With vdW-DF2, we obtain for Ba₂AuAs (Fm3̄m) a volume of 35.1 Å³ per atom. With DFT-PBEsol, we obtain for SrCaSn₂O₆ (Pmc2₁) a calculated band gap of 2.26 eV. Calculations on Ta2Mn2Ir3Rh (Fmmm) with DFT (r2SCAN) (remark: doubtful: it relaxed to a cell whose proportions differ from the given one's by over 8%) yield a density of states within about 0.4 eV of the Fermi level of 0.538 states/eV per atom, a spin polarisation near the Fermi level of -30.42 %, a shear modulus (Hill average) of 103.7 GPa, a Young's modulus (Hill average) of 271.8 GPa, a highest zone-centre vibration of the computed cell of 245.5 cm⁻¹ and a largest spin moment on one atom of 3.745 μB. Calculations on GeTiO₄ (Cc) ((100) biaxial strain, ε = +1%) with DFT-PBEsol yield a calculated smallest direct gap of 4.340 eV. Calculations on InAl3P2SbAs (Amm2) (at 6 GPa) with DFT-PBEsol (remark: without LO-TO splitting) yield a highest zone-center phonon frequency of 439 cm⁻¹. With PET-OMat-S (machine-learned potential), we obtain for manganese monogermanide (P6/mmm) a lowest optical phonon at the zone centre (negative if imaginary) of 141.7 cm⁻¹. With r²SCAN+D3(BJ), we obtain for CuC₄N₂H₄Cl₂ (C2/m) (at a pressure of 1.5 GPa) a lattice constant a of 11.58 Å, a lattice constant b of 6.764 Å, a lattice constant c of 3.575 Å, a density of 2.567 g/cm³, a mean distance to the nearest neighbour of 1.373 Å and a shortest distance from N to its first shell of neighbours of 1.334 Å. In the lab, CuC4N2H4Cl2 (C2/m) shows a = 11.971, b = 6.849, c = 3.701 Å (single crystal, single-crystal X-ray diffraction, on the paper's own axes). Calculations on Ba₂N₂Br (C2/c) (uniaxially strained by -0.8% along [100]) with r²SCAN+SOC yield a density of states within about 0.2 eV of the Fermi level of 0.452 states/eV per atom. Calculations on Pb₂Si₃ (C2/m) with DFT-PBEsol yield a formation energy of 0.33 eV per atom. Calculations on Pb₃S₂Se (Immm) with DFT-PBEsol yield a volume of 26.6 Å³ per atom. Calculations on Ca2HgZnTe4 (R3m) with DFT (LDA) yield a mean electron effective mass of 0.09 electron masses. Calculations on 1T-hafnium diselenide (P3̄m1) (uniaxially strained by +0.8% along [11̄00]) with DD-PBE0 yield a calculated smallest direct gap of 1.999 eV. Experiment gives unstrained HfSe2 (1T, P-3m1) a smallest direct gap of 2.02 eV (reflectivity). With DFT (r2SCAN), we obtain for TiRhPt (P6₃/mmc) a density of states within about 0.2 eV of the Fermi level of 0.681 states/eV per atom, a Drude plasma energy (mean over directions) of 3.580 eV, a Drude plasma energy (in the basal plane) of 3.137 eV, a Drude plasma energy (along c) of 4.332 eV, a resistivity times mean free path, ρλ (mean over directions) of 14.04 10⁻¹⁶ Ω m² and a resistivity times mean free path, ρλ (in the basal plane) of 20.47 10⁻¹⁶ Ω m². With DFT (LDA), we obtain for NbRhSn (F4̄3m) a volume of 18.8 Å³ per atom. When it is measured, the volume is 19.21 Å³/atom (diffraction). With DFT-PBEsol, we obtain for WNi₂ (Immm) ((001) biaxial strain, ε = +2%) (remark: without LO-TO splitting) a highest zone-center phonon frequency of 274 cm⁻¹. Calculations on B19 TiPt (Pmma) (strained +3.38% in shear between [100] and [010]) with PET-OMat-S (machine-learned potential) (remark: without LO-TO splitting) yield a highest zone-center phonon frequency of 239 cm⁻¹.